First-principles data

| crystal | space group | system | method | remark | top zone-centre optical mode [cm^-1] | measured |
|---|---|---|---|---|---|---|
| WC-type molybdenum mononitride | No. 187 | uniaxial strain ∥ [1$\bar{1}$00]: -2% | PBEsol | without LO-TO splitting | 520 | - |
| orthorhombic ordered Cd$_{0.2}$Hg$_{0.8}$Te | No. 44 | - | PBEsol | without LO-TO splitting | 147 | Cd0.2Hg0.8Te (alloy, F-43m): highest zone-centre phonon = 151.5 cm⁻¹ (film, 300 K, far-infrared reflectivity) |
| SnSi3 | P-4m2 | - | r2SCAN | without LO-TO splitting | 458 | - |
| alpha-cesium lead iodide | No. 221 | pressure: 0.5 GPa | PET-OMat-S (machine-learned potential) | without LO-TO splitting | 74 | - |
| monoclinic ZrTi$_{5}$N$_{6}$ | No. 12 | - | PET-OMat-S (machine-learned potential) | without LO-TO splitting | 580 | - |
| rhombohedral antimony | - | biaxial ε$_{∥}$ = +2.4%, (0001) plane | PBE+D3 | without LO-TO splitting | 137 | unstrained Sb (R-3m): highest zone-centre phonon = 155.8 cm⁻¹ (single crystal, 7 K, femtosecond pump-probe reflectivity) |
| monoclinic GeHf$_{5}$N$_{8}$ | No. 6 | - | PET-OMat-S+D3(BJ) (machine-learned potential) | without LO-TO splitting | 873 | - |
| monoclinic PdNi$_{3}$GeSi$_{3}$ | No. 6 | - | PET-OMat-S (machine-learned potential) | without LO-TO splitting | 381 | - |